DFT results

As measured, unstrained S2 Sc1 Tl1 (P63/mmc) has a band gap of 1.51 eV (optical). HSE06 gives hexagonal S2 Sc1 Tl1 [P63/mmc] (+1% biaxial strain parallel to (10-10)) a computed electronic band gap of 1.41 eV.